Calculated properties

Al2GaInO6 (R3), neutral indium-site vacancy, 40-site supercell / DFT-PBE / average outward movement of the atoms coordinating the defect site: 0.105 Å / maximum atomic displacement in the host lattice: 0.235 Å
ilmenite-type NaNbO3 (R-3), (10-11) surface, 17.7 Å film / DFT-PBE / E_vac − E_VBM: 6.20 eV
GaAlSc3N5 (Cmcm) / PET-OMAD-S (machine-learned potential) / transverse elastic wave velocity in the polycrystal: 5.675 km s⁻¹ / Debye temperature Θ_D from the average sound velocity: 856.1 K
Zr2HfY (P3m1), neutral zirconium-site vacancy (site 2 of 6), 48-atom supercell, referenced to the pure elements / DFT-PBE / ΔE_f: 2.35 eV
hafnium titanate(100) slab (P21), 4.9-Å-thick slab / DFT-PBEsol / average nearest-neighbor distance: 1.913 Å / film thickness t from the outermost nuclear positions: 4.129 Å / shortest interatomic contact: 1.772 Å
Pt2GeSi (P21/m), Ga substituting for Si, 1 in 8 / PET-OMat-S (machine-learned potential) / substitutional energy: -0.10 eV
Ge3Si (P2/m) / DFT (r2SCAN) / cell length a: 6.528 Å / b: 3.950 Å / c: 6.836 Å
beta-sodium borohydride(001) slab (P42/nmc), 14.5-Å-thick slab / DFT (LDA) / E_vac − E_VBM: 6.86 eV
Sn2GeSi (R3m), gallium on the tin site (next to 1 Ge and 3 Si), substitution level 1/14 / PET-OMat-S (machine-learned potential) / substitutional energy: -0.03 eV
TiHf3 (Imm2) / WC (remark: doubtful: it includes the strain energy of another functional's geometry) / ΔE_mix vs. P63/mmc Hf and P63/mmc Ti: 29.58 meV per atom
potassium pentafluoroaluminate (P4/mmm) / RPBE / V/N: 17.8 Å3/atom [measured: volume = 16.45 Å³/atom (diffraction)]
alpha-germanium monosulfide, two-dimensional (2D) nanosheet, 2-layer slab / PBE0@PBE / calculated bandgap: 2.79 eV [measured: GeS (Pnma): band gap = 1.6 eV (nanostructure, 60 layers, absorption edge)]